Calculated properties

Compound & Symmetry & Case & Method & Remark & Result & experiment \\
\hline
rhombohedral BaSrF₂Br₂ & R3̄m & in the unit cell of BaSrF₂Cl₂ & PBEsol & doubtful & orientationally averaged effective hole mass (harmonic average) 2.946 mₑ & - \\
rhombohedral Zr₄HfO₁₀ & R3̄m & ε_biax = +2% in the (0001) plane & PBE & - & orientationally averaged effective hole mass (harmonic average) 0.719 mₑ & - \\
GaAl2As3 & P3m1 & -0.8% uniaxial strain along [1-100] & MS2 & - & orientationally averaged effective hole mass (harmonic average) 0.224 mₑ; E_strained − E_unstrained 0.556 meV/atom; uniaxial stress (tension positive) -0.943 GPa & - \\
monoclinic Al₂B₃N₅ & C2 & ε_biax = +1.5% in the (001) plane & PBEsol & - & orientationally averaged effective hole mass (harmonic average) 0.672 mₑ; E_strained − E_unstrained 5.657 meV/atom; avg. in-plane stress (+ = tension) 8.263 GPa & - \\
trigonal InGa₃Te₄ & P3m1 & - & r2SCAN+D3(BJ) & - & orientationally averaged effective hole mass (harmonic average) 0.218 mₑ & - \\
orthorhombic Ga₂AsCl & Pmn2₁ & - & PBEsol & - & orientationally averaged effective hole mass (harmonic average) 0.618 mₑ; modulus of rigidity (Hill average) 10.26 GPa; Hill Young's modulus EH 27.32 GPa; Hill-averaged Poisson ratio 0.331; polycrystalline longitudinal sound velocity 3.192 km s⁻¹ & - \\
monoclinic SnGeO₄ & P2/c & (001) in-plane biaxial strain of +2%, no out-of-plane cell relaxation & WC & doubtful & orientationally averaged effective hole mass (harmonic average) 3.640 mₑ & - \\
CdHgZn2Te4 & Cm & +1% uniaxial strain along [010] & PBE+D3(BJ) & - & orientationally averaged effective hole mass (harmonic average) 0.105 mₑ & - \\
orthorhombic Pb₂BiTaO₆ & Pmm2 & - & PBE & - & orientationally averaged effective hole mass (harmonic average) 1.296 mₑ & - \\
orthorhombic Pb₂ZrTiO₆ & Imm2 & shear strain of +4.5% between the [010] and [001] directions & PBE & - & orientationally averaged effective hole mass (harmonic average) 0.621 mₑ; E_strained − E_unstrained 3.687 meV/atom; shear stress σs 2.265 GPa & - \\
hexagonal MgZnO₂ & P6̄m2 & ε_biax = -1.5% in the (101̄0) plane & r2SCAN+D3(BJ) & - & orientationally averaged effective hole mass (harmonic average) 1.012 mₑ; E_strained − E_unstrained 3.059 meV/atom; avg. in-plane stress (+ = tension) -2.783 GPa & - \\
orthorhombic W₃MoSe₈ & Imm2 & - & GFN1-xTB (tight binding) & - & orientationally averaged effective hole mass (harmonic average) 1.248 mₑ & - \\
trigonal Mo₂SSe₃ & P3m1 & ε_biax = +2% in the (0001) plane & LDA & - & orientationally averaged effective hole mass (harmonic average) 0.809 mₑ; E_strained − E_unstrained 11.54 meV/atom; avg. in-plane stress (+ = tension) 4.732 GPa & - \\
spinel Y₂CdS₄ & Fd3̄m & - & LDA & - & orientationally averaged effective hole mass (harmonic average) 0.472 mₑ & - \\
trigonal ScLuO₃ & P3m1 & - & PBEsol & doubtful & orientationally averaged effective hole mass (harmonic average) 0.776 mₑ & - \\
rhombohedral Mg₂SeTe & R3m & - & LAK & doubtful & orientationally averaged effective hole mass (harmonic average) 0.511 mₑ & - \\
tetragonal SnSi₄C₅ & I4̄m2 & - & vdW-DF-C09 & doubtful & orientationally averaged effective hole mass (harmonic average) 0.535 mₑ & - \\
GeSi3O8 & C2/m & +2% biaxial strain in the (100) plane & PBE & - & orientationally averaged effective hole mass (harmonic average) 1.305 mₑ & - \\
monoclinic Sc₃AlN₄ & Pm & +2% [100] uniaxial strain & PBE & - & orientationally averaged effective hole mass (harmonic average) 0.454 mₑ; E_strained − E_unstrained 1.776 meV/atom; uniaxial stress (tension positive) 2.135 GPa & - \\
GeSi5C6 & P3m1 & +3% uniaxial strain along [11-20], other dimensions held & PBE & - & orientationally averaged effective hole mass (harmonic average) 0.591 mₑ & - \\
orthorhombic Li₂ClI & Amm2 & - & LDA & doubtful & orientationally averaged effective hole mass (harmonic average) 0.520 mₑ & - \\
alpha-GeS & - & ε_biax = +2% in the (100) plane & rev-vdW-DF2 & - & orientationally averaged effective hole mass (harmonic average) 0.519 mₑ; E_strained − E_unstrained 4.690 meV/atom; avg. in-plane stress (+ = tension) 1.808 GPa & unstrained GeS (orthorhombic layered, Pnma): hole mass 2.44 m_e (along c, 77 K, ARPES) \\
triclinic ScInSiGeO₇ & P1 & - & PBEsol & - & orientationally averaged effective hole mass (harmonic average) 2.197 mₑ & - \\
Zn2Sn2P3As & C2 & +1% biaxial strain in the (010) plane & PBEsol & - & orientationally averaged effective hole mass (harmonic average) 0.119 mₑ; E_strained − E_unstrained 1.349 meV/atom; avg. in-plane stress (+ = tension) 1.000 GPa & - \\